Al2InZn2(100) surface (I4/mmm), 5.9 Å slab / BEEF-vdW / N(E) within ~0.2 eV of E_F 0.476 states/eV per atom
Ru2ZnAl3 (P4/mmm) / DFT (r2SCAN) / N(E) within ~0.4 eV of E_F 0.272 states/eV per atom
lithium metazirconate (Li2ZrO3) (Cmmm), (010) slab, 19.0 Å slab / MVS / calculated minimum vertical band gap 4.845 eV; vs expt.: bulk Li2ZrO3 (C2/c): smallest direct gap = 5.5 eV (powder, UV-vis diffuse reflectance)
Mg3S2Se (Cc), neutral Mg vacancy (site 3 of 3), 48-atom cell / WC / net magnetic moment of the simulation cell (spin only) 2 μB / maximum atom-resolved spin moment 0.601 μB
MnNi5 (Cmmm), (100) surface, 7.0 Å film / vdW-DF2 / net magnetization 1.08 Bohr magnetons per atom
ZnTa2O6 (P42/mnm), Sb substituting for Ta, 1 in 8 / TASK / calculated largest energy gap near the Fermi level 3.961 eV / calculated gap between the highest occupied and lowest unoccupied levels 3.961 eV; vs expt.: undoped ZnTa2O6 (Pbcn): band gap = 4.36 eV
PdAuAg4 (C2/m), (010) surface, 4.1 Å film / EAM (force field) / γ_surf 1.10 J m⁻²
Nb2Ta8C5 (P-1), Hf_Ta defect (site 1 of 4), 1 out of 16 / DFT (r2SCAN) / substitutional energy -0.10 eV